Simulation summary

Compound, Symmetry, Case, lab value, Theory, Remark, Result
Cs1 N1 S3, R3m, -, -, DFT-HSE06, -, volume 32 Å³/atom
spinel Hf3N4, -, -, Hf3N4 (I-43d): volume = 10.75 Å³/atom (diffraction), DFT-r2SCAN, -, volume 13 Å³/atom
rocksalt CaO, -, under biaxial strain of -3% in the (111) plane, "unstrained CaO (Fm-3m): band gap = 6.9 eV (direct, from optical data)", DD-RSH-CAM, -, calculated band gap 6.9 eV
Au1 Co1 O2, R-3m, -, -, PET-OMAD-S (machine-learned potential), -, bulk modulus 202 GPa
Hg2 Mg1 Se1 Te2, Cm, -, -, PET-OMat-S (machine-learned potential), without LO-TO splitting, top optical phonon 266 cm-1
Al1 In3 P3 Sb1, Pmm2, under biaxial strain of +2% in the (100) plane, -, PET-OMat-S+D3(BJ) (machine-learned potential), -, volume 27 Å³/atom
Ga2 Pd1 Ru1 Ti2, P-6m2, under 12 GPa, -, MACE-MPA-0 (machine-learned potential), -, volume 14 Å³/atom
Co7Al2, P-3m1, -, -, DFT-r2SCAN, -, lowest optical phonon at the zone centre (negative if imaginary) 140.7 cm⁻¹